DFT results

Formula  Symmetry  lab value  Method  Average volume per atom [Å3/atom]
Ba1 F1 Sb1 Se2  P2<sub>1</sub>/c, no. 14  Ba1 F1 Sb1 Se2 (P-1): volume 26.88 Å³/atom (293 K, diffraction)  SevenNet-l3i5+D3(BJ) (machine-learned potential)  27
Be1 S3 Se1 Zn3  P3m1, no. 156  -  PBEsol  19